Q: What does DFT-PBEsol give for rock-salt SnSe (space group Fm-3m, cubic)?
A: The longitudinal speed of sound in a polycrystal is 3.919 km/s, the transverse speed of sound in a polycrystal is 2.197 km/s and the elastic Debye temperature is 244.6 K.
In experiments on SnSe (Pnma), the transverse speed of sound is 1250 m/s (ultrasonic pulse echo). In experiments on SnSe (orthorhombic distorted rock salt, Pnma), the Debye temperature is 188 K (300 K). In experiments on SnSe (α, Pnma), the longitudinal speed of sound is 2717 m/s.

Q: What does DFT (LDA) give for GaSb (on the lattice of InSb)?
A: The longitudinal speed of sound in a polycrystal is 3.263 km/s, the transverse speed of sound in a polycrystal is 2.231 km/s and the elastic Debye temperature is 224.0 K.
In the lab, unstrained GaSb (F-43m) shows a longitudinal speed of sound of 4.3 km/s and a transverse speed of sound of 2.52 km/s. In the lab, unstrained GaSb (zincblende, F-43m) shows a Debye temperature of 269 K (calorimetric, low-temperature limit).

Task: estimate the PET-MAD-S 1.6 (machine-learned potential) result for β-LiPb.
Answer: longitudinal speed of sound in a polycrystal 2.482 km/s, transverse speed of sound in a polycrystal 1.133 km/s and elastic Debye temperature 135.2 K

Task: estimate the PET-OMat-S (machine-learned potential) result for Pt7Li (space group Fm-3m, cubic).
Answer: longitudinal speed of sound in a polycrystal 3.997 km/s, transverse speed of sound in a polycrystal 1.926 km/s and elastic Debye temperature 260.7 K

Task: estimate the PET-OMat-S (machine-learned potential) result for Sr2GaTaO6 (space group Fm-3m).
Answer: longitudinal speed of sound in a polycrystal 6.372 km/s, transverse speed of sound in a polycrystal 3.567 km/s and elastic Debye temperature 506.4 K

Q: What does RPBE give for Ca3CTe (space group Pm-3m, cubic) (remark: doubtful)?
A: The longitudinal speed of sound in a polycrystal is 5.389 km/s, the transverse speed of sound in a polycrystal is 3.413 km/s and the elastic Debye temperature is 375.6 K.

Q: What does GFN1-xTB (tight binding) give for W (space group Im-3m)?
A: The longitudinal speed of sound in a polycrystal is 5.133 km/s, the transverse speed of sound in a polycrystal is 2.805 km/s and the elastic Debye temperature is 361.6 K.
In the lab, it shows a longitudinal speed of sound of 5183 m/s, a transverse speed of sound of 2870 m/s (bcc) and a Debye temperature of 310 K (3-layer polytype, calorimetric, fitted where Cm = half of 3R).

Task: estimate the DFT-PBE result for galena (PbS) (space group Fm-3m, cubic) (started as rocksalt).
Answer: longitudinal speed of sound in a polycrystal 3.535 km/s, transverse speed of sound in a polycrystal 2.011 km/s and elastic Debye temperature 220.4 K
In the lab, PbS (Fm-3m) shows a longitudinal speed of sound of 3460 m/s (NaCl type), a transverse speed of sound of 1900 m/s (300 K, ultrasonic pulse-echo) and a Debye temperature of 229 K (rock salt, 300 K).

Q: What does SevenNet-0 (machine-learned potential) give for nantokite (CuCl)?
A: The longitudinal speed of sound in a polycrystal is 4.312 km/s, the transverse speed of sound in a polycrystal is 1.704 km/s and the elastic Debye temperature is 212.4 K.
In the lab, it shows a longitudinal speed of sound of 3.512 km/s (zincblende, Hill average from single-crystal stiffnesses, ultrasonic pulse), a transverse speed of sound of 1.456 km/s (zincblende, Hill average from single-crystal stiffnesses, ultrasonic pulse) and a Debye temperature of 240 K (sphalerite, 300 K).

Q: What does DFT (LDA) give for wurtzite GaAs (space group P63mc, hexagonal)?
A: The longitudinal speed of sound in a polycrystal is 4.977 km/s, the transverse speed of sound in a polycrystal is 2.883 km/s and the elastic Debye temperature is 339.6 K.
Experiment gives GaAs (F-43m) a longitudinal speed of sound of 5.2 km/s (293 K) and a transverse speed of sound of 3.35 km/s (300 K). Experiment gives GaAs (cubic, F-43m) a Debye temperature of 344 K.

Q: What does MACE-MPA-0+D3(BJ) (machine-learned potential) give for Pb2TiSnO6 (space group Fm-3m, cubic)?
A: The longitudinal speed of sound in a polycrystal is 4.987 km/s, the transverse speed of sound in a polycrystal is 1.982 km/s and the elastic Debye temperature is 284.2 K.

Q: What does PET-OMat-S (machine-learned potential) give for PrTl3 (space group Pm-3m) (remark: not the ground state)?
A: The longitudinal speed of sound in a polycrystal is 2.381 km/s, the transverse speed of sound in a polycrystal is 1.130 km/s and the elastic Debye temperature is 123.4 K.

Q: What does PET-OMAD-S (machine-learned potential) give for C15 RbBi2?
A: The longitudinal speed of sound in a polycrystal is 2.456 km/s, the transverse speed of sound in a polycrystal is 1.262 km/s and the elastic Debye temperature is 127.5 K.
Experimentally, RbBi2 (Fd-3m) has a Debye temperature of 127 K (single crystal, calorimetric, low-temperature specific heat).

Task: estimate the SevenNet-l3i5+D3(BJ) (machine-learned potential) result for Mg4Al6O12S (space group I-43m, cubic).
Answer: longitudinal speed of sound in a polycrystal 7.715 km/s, transverse speed of sound in a polycrystal 3.967 km/s and elastic Debye temperature 552.2 K

Q: What does MACE-MPA-0 (machine-learned potential) give for cubic BaF2?
A: The longitudinal speed of sound in a polycrystal is 4.297 km/s, the transverse speed of sound in a polycrystal is 2.201 km/s and the elastic Debye temperature is 266.7 K.
Experiment gives it a longitudinal speed of sound of 4.342 km/s (fluorite, 298 K, Hill average, pulse superposition), a transverse speed of sound of 2.28 km/s (fluorite, polycrystal) and a Debye temperature of 282 K (from elastic constants, ultrasonic elastic constants at low temperature).

Task: estimate the PET-MAD-S 1.6 (machine-learned potential) result for TiC (space group Fm-3m) (on the lattice of VC).
Answer: longitudinal speed of sound in a polycrystal 11.13 km/s, transverse speed of sound in a polycrystal 6.502 km/s and elastic Debye temperature 1036 K
Measurements on unstrained TiC (Fm-3m) find a longitudinal speed of sound of 10.03 km/s (298 K), a transverse speed of sound of 6.1 km/s (ceramic, 96% dense, pulse-echo ultrasonic) and a Debye temperature of 940 K (from elastic constants).